crystal, space group, case, functional, remark, result, experiment
tetragonal Fe2As, P4/nmm, "(100) surface, 3.7 Å film", r2SCAN+rVV10, doubtful: it includes the strain energy of another functional's geometry, surface energy γ 1.24 J/m2, -
WMoSe4, Pmma, "sheet, 1 layer", DFT (LDA), doubtful: it includes the strain energy of another functional's geometry, ΔH_f -0.54 eV per atom, -
In2Al4As3P3, "P3m1, #156", -, DFT-r2SCAN, doubtful: it includes the strain energy of another functional's geometry, ΔH_f -0.54 eV per atom, -
intermetallic MoRu2Co, "P4/mmm, #123", "neutral vacancy on the Mo sublattice, pure-element reservoirs, 32-atom supercell", DFT-PBE, -, energy of formation 2.97 eV, -
Sn2GeSi, "P3m1, #156", -, LAK, -, average DOS within approximately ±0.4 eV of the Fermi level 0.099 states/eV per atom, -
Ta2Nb2CN3, "P3m1, #156", -, TPSS, doubtful: it includes the strain energy of another functional's geometry, ΔH_f -1.04 eV per atom, -
Ti2CrN3 (titanium chromium nitride), "P-3m1, #164", -, DFT (LDA), -, net magnetization 0.32 μB per atom, -
SrScB4C4, "P4/m, #83", "Sc-site W, 1 in every 4 substituted", DFT-PBEsol, -, average DOS within approximately ±0.4 eV of the Fermi level 0.071 states/eV per atom, -
LaSi2TaO8(100), "I-4m2, #119", t_film = 10.3 Å, PW91, -, valence band maximum below the vacuum level 6.91 eV, -
Ag4OS, "P-43m, #215", "O-site N, 1 in every 4 substituted", DFT-r2SCAN, -, computed largest E_g near the Fermi energy 0.982 eV; computed gap between the highest occupied and lowest unoccupied levels 0.000 eV, -
ZrSnS4, P2/m, "sheet, 3 layers", PBE+D3(BJ), -, EA 6.37 eV, -
B2 ruthenium monoaluminide, -, -, DFT-PBE, -, length of lattice vector a 3.004 Å; ρ 7.844 g/cm³; average distance from each atom to its closest neighbor 2.602 Å; average bond length from Al to its 8 closest atoms 2.602 Å, "a = 2.992 Å (diffraction), density = 7.95 g/cm³ (B2)"
Li2AgGe (lithium silver germanide), "Fm-3m, #225", "(110) surface plane, t_film = 8.7 Å", DFT-PBEsol, -, surface energy γ 0.61 J/m2, -
TiO2 (titania), "Pnma, #62", "neutral vacancy on the O sublattice (2-fold site), 24-atom host supercell", B3LYP, -, computed largest E_g near the Fermi energy 3.117 eV; computed gap between the highest occupied and lowest unoccupied levels 1.490 eV, "undoped TiO2 (anatase, I41/amd): band gap = 3.2 eV"
WMoS2Se2, "Pm, #6", -, PET-MAD-S 1.6+D3(BJ) (machine-learned potential), -, K_0 52 GPa, -
PbCaTi2O6 (lead calcium titanium oxide), "Pmm2, #25", -, DFT-PBEsol, doubtful, c-axis lattice parameter 4.423 Å, -
MgCdSe2 (magnesium cadmium selenide), "P3m1, #156", "(11-20) surface plane, t_film = 8.6 Å", SCAN, -, valence band maximum below the vacuum level 6.38 eV, -
Ga5As4Sb, "Cm, #8", "neutral F in an interstitial position, pure-element reservoirs, 30-atom supercell", PBEsol+D3, doubtful: it includes the strain energy of another functional's geometry, energy of formation -2.22 eV, -
GaAlP2 (gallium aluminum phosphide), "Pm, #6", "neutral Al-on-P antisite (site 4 of 6), 24-atom host supercell", DFT-PBEsol, -, average outward displacement of the defect's nearest neighbors 0.144 Å; maximum change in position of a host atom 0.169 Å, -
AsP(11-20), "R3m, #160", t_film = 5.4 Å, DFT (LDA), -, valence band maximum below the vacuum level 5.17 eV, -
MgZn2O3 (magnesium zinc oxide), "I-4m2, #119", "neutral Mg-on-Zn antisite, referenced to the elemental phases, 30 atoms per supercell, biaxial ε_∥ = -2.4% in (001)", DFT-PBE, doubtful: it includes the strain energy of another functional's geometry, energy of formation -2.20 eV, -
Pr2SnGe2, P4/mbm, -, DFT-PBEsol, "doubtful: the run may have ended in a false, metastable or unconverged electronic or spin state", net magnetization 0.92 μB per atom, -
Ga2TeSe, "R3m, #160", "free-standing 2D crystal, thickness of 2 layers", PBE+D3(BJ), doubtful, EA 3.89 eV, -
Sc3B5As8, Pm, "C substituting for As (site 8 of 8), 1 in 16", DFT-PBE, -, average DOS within approximately ±0.4 eV of the Fermi level 0.319 states/eV per atom, -
Ga2S3 (gallium sesquisulfide), "R-3, #148", "(11-20) surface plane, t_film = 6.2 Å", RPBE+D3, "doubtful: the cells may differ in a second way, such as a distortion that only some of them made, so their differences needn't come from the stated change", valence band maximum below the vacuum level 6.40 eV, -
Si5C3, Cm, "(010) surface, 6.4 Å film", DFT-PBEsol, -, valence band maximum below the vacuum level 4.79 eV, -
Ta3NbCr2N6 (tantalum niobium chromium nitride), "P3, #143", -, DFT-PBEsol, -, ρ 10.81 g/cm³; average distance from each atom to its closest neighbor 2.006 Å; length of lattice vector a 5.084 Å; c-axis lattice parameter 5.652 Å; average bond length from Nb to its 3 closest atoms 2.131 Å; average bond length from Cr to its 3 closest atoms 1.990 Å, -
KLaPdO3 (potassium lanthanum palladium oxide), "C2/m, #12", -, DFT-PBE, -, atomic volume 16.6 A^3/atom, "volume = 15.97 Å³/atom (294 K, diffraction)"
TiMoS4 (titanium molybdenum sulfide), "Pm, #6", -, DFT-PBEsol, -, average DOS within approximately ±0.2 eV of the Fermi level 0.582 states/eV per atom, -
GaS (gallium monosulfide), "P6_3mc, #186", "free-standing 2D crystal, thickness of 2 layers", PBE+D3(BJ), -, cleavage energy 0.30 J/m2, -
SiO2, -, "(0001) film, about 7 Å thick, with S for the outermost O", DFT-PBE, -, average distance from each atom to its closest neighbor 1.678 Å; distance between the outermost atomic planes 8.148 Å; distance from a substituent to the closest unsubstituted atom of the slab 1.940 Å, -
Ga3AsSb2, "P3m1, #156", "neutral Cu in an interstitial position, pure-element reservoirs, 24-atom supercell", optB88-vdW, doubtful: it includes the strain energy of another functional's geometry, energy of formation 1.90 eV, -